First-principles data

Q: What does OFR2 give for cubic Mn2FeSi (manganese iron silicide) [F-43m, No. 216] (remark: not the ground state; doubtful)?
A: The average volume per atom is 11 Å3/atom.

Task: estimate the r2SCAN meta-GGA result for cubic Cs3TeO4F [P-43m, No. 215].
Answer: average volume per atom 26 Å3/atom

Q: What does r2SCAN meta-GGA give for rhombohedral TiV5C3 (titanium vanadium carbide) [R3, No. 146]?
A: The average volume per atom is 11 Å3/atom.

Q: What does MACE-MPA-0 (machine-learned potential) give for tetragonal ScIn4N5 (scandium indium nitride) [I-4m2, No. 119]?
A: The average volume per atom is 16 Å3/atom.

Q: What does DFT (PBEsol) give for MgHf2Sn [P4/mmm]?
A: The average volume per atom is 21 Å3/atom.

Task: estimate the B3LYP result for tetragonal NaMnSb (sodium manganese antimonide) [P4/nmm, No. 129] (-1.5% uniaxial strain parallel to [100]).
Answer: average volume per atom 28 Å3/atom

Q: What does DFT (PBEsol) give for rhombohedral K3AuC4N4 [R3c, No. 161]?
A: The average volume per atom is 20 Å3/atom.

Task: estimate the DFT-LDA result for rhombohedral KSr2O6I [R-3, No. 148].
Answer: average volume per atom 15 Å3/atom

Task: estimate the HSE06 hybrid DFT result for monoclinic Cs4Pt2S2TeSe [Cm, No. 8].
Answer: average volume per atom 33 Å3/atom

Q: What does DFT (PBEsol) give for hexagonal intermetallic BaAu3Ag2 [P6/mmm, No. 191]?
A: The average volume per atom is 21 Å3/atom.

Task: estimate the OFR2 result for tetragonal intermetallic CoNi4Al5 [P4/mmm, No. 123].
Answer: average volume per atom 12 Å3/atom

Task: estimate the DFT (PBEsol) result for hexagonal intermetallic Mo2Co3Cu [P-6m2, No. 187] (remark: doubtful).
Answer: average volume per atom 12 Å3/atom

Q: What does r2SCAN+D3(BJ)-ATM give for trigonal CsLiZnF6 (cesium lithium zinc fluoride) [P312, No. 149]?
A: The average volume per atom is 16 Å3/atom.

Q: What does r2SCAN+D3(BJ) give for CH5NO2 [Pc] (at 3 GPa)?
A: The average volume per atom is 7 Å3/atom.

Task: estimate the PET-MAD-S 1.6 (machine-learned potential) result for monoclinic SnSSe [Cc, No. 9].
Answer: average volume per atom 30 Å3/atom

Q: What does PET-MAD-S 1.6 (machine-learned potential) give for Al5As3Sb2 [Imm2] (+3% biaxial strain in the (001) plane)?
A: The average volume per atom is 26 Å3/atom.

Task: estimate the PET-OMat-S (machine-learned potential) result for tetragonal intermetallic VCrRu2 [P4/mmm, No. 123].
Answer: average volume per atom 13 Å3/atom

Q: What does r2SCAN+SOC give for tetragonal BeCu2SnTe4 (beryllium copper tin telluride) [I-42m, No. 121]?
A: The average volume per atom is 27 Å3/atom.

Task: estimate the SevenNet-l3i5 (machine-learned potential) result for perovskite bismuth indate [Pna21, No. 33] (-1.2% equibiaxial strain in (001)).
Answer: average volume per atom 14 Å3/atom
In experiments on unstrained BiInO3 (Pna21), the volume is 13.99 Å³/atom (diffraction).

Task: estimate the DFT-LDA result for Ag2CuGaF6 [C2/m].
Answer: average volume per atom 12 Å3/atom

Task: estimate the r2SCAN meta-GGA result for orthorhombic MgCdZn2O4 (magnesium cadmium zinc oxide) [Amm2, No. 38].
Answer: average volume per atom 13 Å3/atom

Task: estimate the DFT-LDA result for Mg5ZnTe3Se3 [R3].
Answer: average volume per atom 29 Å3/atom

Q: What does PET-OMAD-S (machine-learned potential) give for rhombohedral intermetallic TaNbCuAl3 [R3m, No. 160]?
A: The average volume per atom is 15 Å3/atom.

Task: estimate the rVV10 result for monoclinic zirconium trisulfide [P21/m, No. 11] (+3% uniaxial strain parallel to [010]).
Answer: average volume per atom 22 Å3/atom